First-principles data

orthorhombic Ga4AlAsBi4 (space group Imm2) by HSE06 → calculated band-gap energy 0.00 eV
YMn3In9 (space group C2/m) by HSE06 → calculated band-gap energy 0.00 eV
2H-BaNiO3 (space group P63/mmc), +2% biaxial strain in the (11-20) plane, other dimensions held by TPSSh → calculated band-gap energy 2.55 eV
B2Cl3I3 (space group P-6), at 1 GPa by HSE06+D3 → calculated band-gap energy 3.51 eV
hexagonal ordered HfRhGa0.5Al0.5 (space group P-6m2), constrained to the Ti2Rh2GaAl lattice by LAK → calculated band-gap energy 0.00 eV
cubic MgCr5S8 (space group F-43m) by HSEsol → calculated band-gap energy 0.00 eV
Mo2SSe3 (space group P3m1), +3% biaxial strain in the (0001) plane by HSE06@PBE → calculated band-gap energy 0.71 eV
tetragonal Mg2La2Sb2N (space group I4/mmm) by HSE06 → calculated band-gap energy 0.00 eV
hexagonal CaPdO3 (space group P6_3/mmc) by r2SCAN → calculated band-gap energy 1.58 eV
trigonal MgHg2Zn3Te6 (space group P3m1), (10-10) biaxial strain, ε = -3.6% by HSE06 → calculated band-gap energy 1.11 eV
monoclinic GeSi5 (space group P2/c), (001) in-plane biaxial strain of +3%, no out-of-plane cell relaxation by PBEsol → calculated band-gap energy 0.24 eV
Na3PS4 (space group Pmn21) by LDA → calculated band-gap energy 2.62 eV [experiment: Na3PS4 (P-421c): band gap = 4.05 eV (powder, UV-vis diffuse reflectance)]
monoclinic FeV2S6 (space group C2/m) by vdW-DF2 → calculated band-gap energy 0.00 eV
ScAlSi2 (space group P-3m1), on the lattice of LaAlSi2 by PBEsol+SOC → calculated band-gap energy 0.00 eV
SrRuO3 (space group P63mc), at 10 GPa by r2SCAN → calculated band-gap energy 0.00 eV [experiment: SrRuO3 (Pnma) at ambient pressure: band gap = 0 eV (a metal, no gap)]
rhombohedral Sn2Si7C (space group R3m) by HSE06 → calculated band-gap energy 0.00 eV
hexagonal Nb4Cu3 (space group P6/mmm) by HSE06 → calculated band-gap energy 0.00 eV
LaLuSc2Se6 (space group P3m1) by PBEsol (remark: doubtful: the cell's symmetry or starting geometry may have kept it from a lower structure) → calculated band-gap energy 0.80 eV
monoclinic C2H6Hg2O6Te2 (space group C2/c), P = 6 GPa by r2SCAN+D4 → calculated band-gap energy 2.19 eV
trigonal CsInMo2O8 (space group P-3m1), +2.4% strain applied along the [11-20] axis by SCAN0 → calculated band-gap energy 6.84 eV
orthorhombic Sc2IrAgAl4 (space group Amm2) by LDA → calculated band-gap energy 0.00 eV
Cu2Sb-type MnAlGe (space group P4/nmm), -1% uniaxial strain along [100] by LDA → calculated band-gap energy 0.00 eV [experiment: unstrained MnAlGe (P4/nmm): band gap = 0 eV (metallic, no gap)]
InGaZnO4 (space group R3m), +3% shear strain between [11-20] and [1-100] by mBJ → calculated band-gap energy 2.90 eV [experiment: unstrained InGaZnO4 (R-3m): band gap = 3.5 eV (single crystal)]
tetragonal Ti4NiRh (space group P4/mmm) by r2SCAN-L → calculated band-gap energy 0.00 eV